{"compound": "SiC: 4H-SiC with 1 C, 1 O and 1 P added, in charge state −1, structure 5d3a17", "method": "r²SCAN", "energy relative to the initial configuration [eV]": -0.73}
{"compound": "LiRh6As4", "space_group": "P-6m2", "system": "(10-10) surface", "method": "r²SCAN", "surface formation energy [J/m^2]": 1.36}
{"compound": "orthorhombic CaRu2B2", "space_group": "No. 70", "system": "(110) facet", "method": "r²SCAN", "surface formation energy [J/m^2]": 1.77}
{"compound": "chalcopyrite BeCN2", "space_group": "I-42d", "method": "HSE06", "theoretical smallest direct band-gap energy Eg,dir [eV]": 5.17}
{"compound": "Fe Σ5(310) grain boundary co-doped with B and Y", "method": "VASP (PBEsol)", "interfacial energy of the grain boundary [J/m^2]": -1.21, "segregation energy E_seg [eV per solute]": -2.18, "grain boundary excess volume per unit area [angstrom]": 1.15}
{"compound": "hexagonal RaAuBi", "space_group": "No. 187", "method": "r²SCAN", "ΔHf [eV per atom]": -0.84}
{"compound": "tetragonal HfGaSb", "space_group": "No. 139", "method": "r²SCAN", "ΔHf [eV per atom]": -0.40}
{"compound": "rhombohedral Ti3Cd2C2", "space_group": "No. 166", "method": "r²SCAN", "average volume per atom [Å³ per atom]": 14.4}
{"compound": "monoclinic ScInF6", "space_group": "No. 13", "method": "r2SCAN+rVV10", "D_calc [g/cm^3]": 4.07, "formation energy ΔEcp relative to the most competing phases [meV atom⁻¹]": 7, "energy of cohesion [eV per atom]": 5.08}
{"compound": "rhombohedral sodium lanthanum sulfide (NaLaS2)", "space_group": "No. 166", "method": "PBEsol", "ΔHf [eV per atom]": -1.86}
{"compound": "Pt2In3", "space_group": "P-3m1", "system": "(10-10) surface", "method": "PBE", "surface formation energy [J/m^2]": 0.84}
{"compound": "Cs2TiI6", "space_group": "Fm-3m", "method": "r2SCAN+rVV10", "electron effective mass m* [m_0]": 2.05}
{"compound": "hexagonal MgMoB4", "space_group": "No. 191", "method": "r²SCAN", "ΔHf [eV per atom]": -0.32}
{"compound": "rhombohedral Li3CaMnN3", "space_group": "No. 148", "method": "r²SCAN", "average volume per atom [Å³ per atom]": 10.8}
{"compound": "hexagonal ScCuSn", "space_group": "No. 186", "method": "r²SCAN", "net magnetization [μB per atom]": 0.00}
{"compound": "WSe2 grown at 1100 °C with anion share 0.6, incorporating 40% WS2 and 10^20.7 tantalum atoms per cm³", "method": "VASP (PBEsol)", "decimal logarithm of the hole number density per cubic centimetre": 20.70, "thermodynamic supersaturation [eV]": -0.327}
{"compound": "cubic ordered Hg0.75Cd0.25Te", "space_group": "No. 215", "method": "PBE", "ΔHf [eV per atom]": -0.24}
{"compound": "HfO2: monoclinic HfO2 with 1 F and 2 H added, and 1 O removed, in charge state +1, structure 8a9698", "method": "Our DFT code (PBEsol)", "energy relative to the initial configuration [eV]": -0.61}
{"compound": "tetragonal CsPb2Cl5", "space_group": "I4/mcm", "method": "r²SCAN", "net magnetization [μB per atom]": 0.00}
{"compound": "Ag2HfCl6", "space_group": "P-31m", "method": "r2SCAN+rVV10", "ΔHf [eV per atom]": -1.51}
{"compound": "LiSmS2", "space_group": "R-3m", "method": "HSE06", "remark": "4f levels left out", "theoretical smallest direct band-gap energy Eg,dir [eV]": 3.59}
{"compound": "orthorhombic mercuric sulfate (HgSO4)", "space_group": "No. 31", "method": "HSE06+D3", "average volume per atom [Å³ per atom]": 12.6, "expt.": "volume 12.59 Å³/atom (diffraction)"}
{"compound": "monoclinic Y4N2Te3", "space_group": "No. 12", "method": "r²SCAN", "ΔHf [eV per atom]": -1.78}
{"compound": "trigonal CdIBr", "space_group": "No. 164", "method": "DD-RSH-CAM with spin-orbit coupling", "theoretical bandgap [eV]": 3.72}
{"compound": "tetragonal AcRhN", "space_group": "No. 131", "method": "r²SCAN", "ΔHf [eV per atom]": -0.93}
{"compound": "Si: silicon with 1 As and 3 Si added, in charge state +2, structure 74e868", "method": "r²SCAN", "energy relative to the initial configuration [eV]": -2.49}
{"compound": "tetragonal Hg4In3Ga5S16", "space_group": "No. 82", "method": "r2SCAN+rVV10", "average volume per atom [Å³ per atom]": 23.8}
{"compound": "hexagonal SrRh3B2", "space_group": "No. 191", "system": "(10-10) facet", "method": "PBE", "surface formation energy [J/m^2]": 1.59}
{"compound": "Ba4Al3Si3H4", "space_group": "R3m", "method": "r2SCAN+rVV10", "ΔHf [eV per atom]": -0.55}
{"compound": "PtPb3", "space_group": "R-3", "method": "r²SCAN", "theoretical bandgap [eV]": 0.00}
{"compound": "rhombohedral Li2OsO5", "space_group": "No. 155", "method": "r2SCAN+rVV10", "average volume per atom [Å³ per atom]": 13.8}
{"compound": "NaAuF6", "space_group": "R-3", "method": "DD-r2SCANH with spin-orbit coupling", "theoretical bandgap [eV]": 7.52}